At the AM05 level, bcc potassium (under 4 GPa) shows a volume per atom of 44.9 Å3/atom. As measured, K (Im-3m) at ambient pressure has a volume of 72.23 Å³/atom (78 K, diffraction).
According to DFT-LDA, FePd3 (space group Pmmm) has a calculated bandgap of 0.00 eV. As measured, FePd3 (Pm-3m) has a band gap of 0 eV (a metal, no gap).
At the r2SCAN meta-GGA level, cubic rubidium hexafluorosilicate (+0.5% uniaxial strain parallel to [001]) shows a volume per atom of 16.5 Å3/atom.
According to DFT (PBE), Hf2Ru2AsP (space group P-6) has a calculated bandgap of 0.00 eV.
According to DFT (PBEsol), SrC2N2S2 (space group C2/c) ((001) in-plane biaxial strain of -1%) has a calculated bandgap of 3.67 eV.
According to HSE06@PBE, a 2D form of HfZr2S6 has a calculated bandgap of 2.07 eV.
At the PET-MAD-S 1.6 (machine-learned potential) level, Ga6SbPS4 (space group C2/m) shows a volume per atom of 18.7 Å3/atom.
According to DFT (PBEsol), Y2ScGaAlN5 (space group Cm) (-0.75% uniaxial strain parallel to [100]) has an E_strain of 0.593 meV per atom and a σ (uniaxial, tension positive) of -1.987 GPa.
At the PET-OMAD-S (machine-learned potential) level, ordered Hf0.5Ti0.5Si2 (space group Amm2) shows a volume per atom of 14.9 Å3/atom.
According to DFT (PBEsol), Mg3Zn3SSe5 (space group P3m1) (fixed Cd3Zn3SSe5 cell) has a calculated minimum direct band gap of 1.541 eV.
According to MACE-MPA-0 (machine-learned potential), GaAlAsSb (space group Pmm2) has a volume per atom of 26.5 Å3/atom.
At the DFT (PBE) level, copper aluminum oxide (space group R3m) (under 4.5 GPa) shows a volume per atom of 9.6 Å3/atom. When CuAlO2 (R-3m) at ambient pressure is measured, the volume is 10.04 Å³/atom (diffraction).